First-principles data

1. BiIn2S [P4/mmm, tetragonal]: HSE06 heat of formation -0.2 eV atom⁻¹
2. Y2CoNi3Si4 [P-4m2], +1.5% biaxial strain in the (100) plane: PBEsol+DMFT largest persistent d-electron local moment in the paramagnet 0.341 μ_B, max. d-shell μ_inst 1.431 μ_B, quasi-particle mass in units of the bare band mass 1.294
3. PbCoNi2 [F-43m, cubic], at the lattice parameters of Ni2CoSn: PBEsol average vF 2.153 10⁵ m/s
4. Ca3Au2Zn2Sb4 [P-3m1], +2.4% biaxial strain in the (0001) plane: r2SCAN out-of-plane strain normal to (0001) -1.910 %
5. Bi2Te3 [P-3m1, trigonal], under biaxial strain of -1% in the (0001) plane: HSE06+D3 volume per atom 35 Å^3/atom; vs experimental value: unstrained Bi2Te3 (R-3m): volume = 33.95 Å³/atom (diffraction)
6. layered perovskite MoSr2O4 [I4/mmm, tetragonal], +2.4% shear deformation between [110] and [001]: r2SCAN N(E) within ~0.2 eV of EF 0.336 states/eV per atom, strain energy 1.616 meV atom⁻¹, shear stress σs 1.529 GPa
7. Np [P4/nmm, tetragonal], under biaxial strain of +3% in the (001) plane: r2SCAN N(E) within ~0.2 eV of EF 2.415 states/eV per atom, average vF 1.891 10⁵ m/s, strain energy 50.95 meV atom⁻¹, mean in-plane stress σ∥ (positive = tensile) 13.10 GPa
8. C6H6BFO2 [P21/c], +1% biaxial strain in the (010) plane: r2SCAN (remark: doubtful) orientationally averaged effective hole mass (harmonic average) 3.835 mₑ
9. ordered In0.625Ga0.375As [Pm, monoclinic]: SCAN+rVV10 (remark: doubtful: it includes the strain energy of another functional's geometry) heat of formation -0.3 eV atom⁻¹
10. TaTi4Ge5 [P4/mmm, tetragonal]: PBEsol+DMFT calculated VBM–CBM gap 0.0 eV
11. PdBr2 [Pa-3, cubic]: HSE06 volume per atom 22 Å^3/atom; vs experimental value: PdBr2 (C2/c): volume = 27.39 Å³/atom (diffraction)
12. Zn3AuPdNi [I4/mmm, tetragonal], under biaxial strain of +0.75% in the (110) plane: HSEsol calculated VBM–CBM gap 0.0 eV
13. SnGeO4 [Cmmm], +2.4% biaxial strain in the (100) plane: r2SCAN volume per atom 11 Å^3/atom
14. PbVHf2 [P4/mmm, tetragonal]: LDA R(589 nm) 49.61 %, real refractive index (589 nm) 4.025, imaginary part of the refractive index at 589 nm 2.588, real refractive index (193 nm) 1.072, imaginary part of the refractive index at 193 nm 2.096
15. Al3Ga5Se7S [P3m1, trigonal], under 0.5 GPa pressure: mTASK (remark: doubtful) conduction-band effective mass 0.64 mₑ
16. NaK2GeOF5 [I4mm, tetragonal]: TASK calculated direct gap Eg,dir 5.870 eV
17. C5FeO5 [C2/c], +2.4% biaxial strain in the (100) plane: HSE06+D3 calculated direct gap Eg,dir 4.963 eV
18. C14H12N2Se4 [P-1, triclinic]: rVV10 volume per atom 11 Å^3/atom
19. Fe4Au2Pt [Cmmm, orthorhombic]: MACE-MPA-0 (machine-learned potential) (remark: without LO-TO splitting) ω_max(Γ) 232 cm⁻¹
20. PdFe5 [P-3m1, trigonal]: PET-OMat-S (machine-learned potential) elastic stiffness c11 219.6 GPa, elastic stiffness c12 102.2 GPa, elastic stiffness c13 88.34 GPa, elastic stiffness c33 255.9 GPa, elastic stiffness c44 4.96 GPa
21. Al4CuIr5 [P4/mmm, tetragonal], under biaxial strain of -1.5% in the (001) plane: r2SCAN out-of-plane strain normal to (001) 1.379 %
22. CuSbS [Pmn2_1, orthorhombic], at the lattice parameters of CuSbSe: LDA N(E) within ~0.2 eV of EF 0.348 states/eV per atom
23. BeAs2 [C2/c, monoclinic]: r2SCAN conduction-band effective mass 0.23 mₑ
24. AlMn2Si [I4/mmm, tetragonal], ferromagnetic (110) planes stacked antiferromagnetically: PBEsol volumetric mass density 5.940 g/cm3, nearest-neighbor distance averaged over all atoms 2.468 angstrom